Simulation summary

Within PBE, the (001) surface of TiRuSi (Pnma) (10.9 Å film) is found to have an average DOS within approximately ±0.2 eV of the Fermi level of 0.913 states/eV per atom.
The (010) face of SnSiO₄ (Cmmm, #65) (6.4 Å film) was studied in PBE, where its electron affinity equals 5.83 eV.
Within r2SCAN, the (100) face of HfSiSe (P4/nmm, #129) (3.6 Å film) is found to have a calculated minimum direct band gap of 0.228 eV.
SnSiC₂ (P3m1, #156) was studied in PBE, where its lattice constant a equals 3.348 Å and its c equals 11.02 Å.
Sn₂Si₃C₄Ge (P3m1, #156) was studied in PET-OMAD-S (machine-learned potential), where its heat of formation equals 0.44 eV per atom.
An atomically thin sheet of HfSSe (P6₃mc, #186) (3 layers) was studied in PBE+D3(BJ), where its energy of cleavage equals 0.41 J/m^2.
Within PBE, the (0001) surface of rhombohedral Sb (R-3m) (18.4 Å film) (remark: doubtful: it includes the strain energy of another functional's geometry) is found to have a surface formation energy of 0.12 J/m^2.
Within PBE, 3C-Ag is found to have a mean Fermi velocity ⟨v_F⟩ of 13.90 10⁵ m/s.
Within r2SCAN+D3(BJ), a sheet of Ga4TeSeS2 (Cm) (2 layers) (remark: doubtful) is found to have an electron affinity of 4.32 eV.
Within PBE0@PBE, the (11-20) surface of BaMgC2O6 (R-3m) (7.5 Å film) is found to have an electron affinity of 1.71 eV.
Within r2SCAN+D3(BJ), B1 BaTe is found to have a cell volume per atom of 43.3 Å³/atom. Measurements on it find a volume of 42.62 Å³/atom (diffraction).
Within PBE, the (0001) face of CdSc₃ (P6₃/mmc, #194) (13.0 Å film) is found to have a surface formation energy of 1.17 J/m^2.
Within r2SCAN, the (010) surface of Na2Ag3Cl5 (C2/m) (3.9 Å film) is found to have an ionization energy of 5.86 eV.
AgBiPI (R3m) was studied in PBEsol (remark: without LO-TO splitting), where its highest-frequency Γ mode without LO–TO splitting equals 247 cm-1.
Within MACE-MPA-0 (machine-learned potential), NbTa₅CN₂ (P1, #1) is found to have a cell volume per atom of 13.8 Å³/atom.
Within PBE, a Fe atom occupying an Al lattice site (Fe_Al) in CuAl (R3̄m, #166) (1 in 16) is found to have a substitution energy E_sub of 0.24 eV.
An atomically thin sheet of GaSe was studied in PBEsol, where its ionization energy equals 5.85 eV.
Within PBE, Nb₂ZrCN₂ (I4/mmm, #139) (remark: doubtful: it includes the strain energy of another functional's geometry) is found to have a heat of formation of -1.15 eV per atom.
Within PBEsol, the (100) surface of HfVO4 (Cmmm) (6.5 Å film) is found to have an electron affinity of 5.78 eV.
RuZrSi (P6̄2m, #189) was studied in PBE, where its cell volume per atom equals 16.0 Å³/atom. In experiments on RuZrSi (P-62m), the volume is 15.78 Å³/atom (diffraction).
The (112̄0) face of tr6-CaGe₂ (8.0 Å film) was studied in PBE (remark: doubtful: it includes the strain energy of another functional's geometry), where its surface formation energy equals 0.75 J/m^2.
The (001) face of IrNbSi (Pnma, #62) (14.5 Å film) was studied in r2SCAN, where its surface formation energy equals 3.01 J/m^2.
Within LDA, the (0001) face of beta-Sn₃N₄ (P6₃/m, #176) (5.2 Å film) is found to have a calculated band gap of 0.00 eV. Experiment gives bulk Sn3N4 (γ, spinel, Fd-3m) a band gap of 1.6 eV (direct, approximate).
The (010) face of AuLiAsCl (Pmmn, #59) (11.9 Å film) was studied in PBEsol, where its average DOS within approximately ±0.2 eV of the Fermi level equals 0.231 states/eV per atom.
Within r2SCAN+D3(BJ), neutral H in an interstitial position (Hᵢ) in WN (P3m1, #156) (36-atom cell) is found to have an average DOS within approximately ±0.4 eV of the Fermi level of 0.577 states/eV per atom.
Within r2SCAN, antifluorite K₂S is found to have a lattice constant a of 7.409 Å. When it is measured, a = 7.406 Å (cubic).
CsScBrCl2 (P4/mmm) was studied in PBE, where its K_0 equals 31 GPa.
Within rSCAN, a neutral H interstitial in wurtzite AlN (P63mc) (36-atom cell, Al-rich) (remark: doubtful: it includes the strain energy of another functional's geometry) is found to have a formation energy E_f of 2.96 eV.
Within PBEsol, the (112̄0) face of MoWB₄ (R3m, #160) (6.0 Å film) is found to have an average nearest-neighbor distance of 1.880 Å, a film thickness (nucleus to nucleus) of 4.652 Å and a shortest interatomic distance of 1.655 Å.
Within HSE06@PBE, the (110) surface of SnS (Pnma) (9.4 Å film) is found to have a calculated minimum direct band gap of 1.155 eV. Experimentally, bulk SnS (orthorhombic layered, Pnma) has a smallest direct gap of 1.33 eV (single crystal, 300 K, spectroscopic ellipsometry).
Within r2SCAN, an atomically thin sheet of ReNa₂I₃Br₃ (remark: doubtful: it includes the strain energy of another functional's geometry) is found to have a heat of formation of -1.00 eV per atom.
The (110) face of Cr₅W₂ (C2/m, #12) (4.0 Å film) was studied in PBEsol (remark: doubtful), where its average nearest-neighbor distance equals 2.233 Å, its film thickness (nucleus to nucleus) equals 2.521 Å and its shortest interatomic distance equals 2.114 Å.